Simulation summary

Formula	Space group	System	Functional	Remark	Result	lab value
CsScF3	P63/mmc, hexagonal	-	r2SCAN+rVV10	-	energy of formation -3.36 eV per atom	-
PbLa2S4	Cc, monoclinic	-	r2SCAN+rVV10	without LO-TO splitting	top optical phonon 276 cm⁻¹	-
Ti2MoB2	Cmmm, orthorhombic	-	r²SCAN	-	energy of formation -0.68 eV per atom	-
PSeCl	P21/c, monoclinic	-	HSE06+D3	-	volume 25.8 Å³ per atom	-
CuZnSn3P5	P21, monoclinic	-	r2SCAN+rVV10	-	net moment 0.00 μB per atom	-
BaMg3In2	P6/mmm, hexagonal	-	r²SCAN	-	share of sunlight that a flat surface absorbs 33 %; plasmonic quality −ε1/ε2 at 250 nm 1.47; reflectance at 250 nm 64 %; transmittance of daylight through a film 10 nm thick 27 %; contrast of the reflectance between polarisations at 250 nm 4 points; ratio of the second-greatest to the greatest of the three principal plasma energies 0.78	-
LiCa2YO4	Fmm2	-	r²SCAN	-	net moment 0.00 μB per atom	-
BaGe2As2	P42mc, tetragonal	-	r²SCAN	-	energy of formation -0.62 eV per atom	-
Tl2PbOsO6	R-3	-	r²SCAN	-	density 9.72 g/cm³; energy above competing phases 55 meV/atom; cohesive energy 4.22 eV/atom	-
MgHfSb	I4/mmm, tetragonal	-	r2SCAN, from the Fermi surface	-	mean plasma frequency 4.51 eV	-
Sn4Se3I2	P-3m1	-	r2SCAN+rVV10	-	net moment 0.00 μB per atom	-
PtInSn	F-43m, cubic	-	r2SCAN+rVV10	-	energy of formation -0.56 eV per atom	-
Nb2SnB	P63/mmc, hexagonal	-	r2SCAN, from the optical spectrum	-	plasma energy of the free electrons 4.68 eV	-
La2GeI2	R-3m, rhombohedral	-	HSE06	-	calculated least direct gap 0.79 eV; calculated band gap with spin-orbit coupling 0.63 eV	-
LiCoO2	P63mc, hexagonal	spin polarization neglected	r2SCAN+U	-	volume 8.6 Å³ per atom	LiCoO2 (R-3m): volume 8.04 Å³/atom (298 K, diffraction)
CaHf2S4	R-3m, rhombohedral	-	r2SCAN+rVV10	-	net moment 0.00 μB per atom	-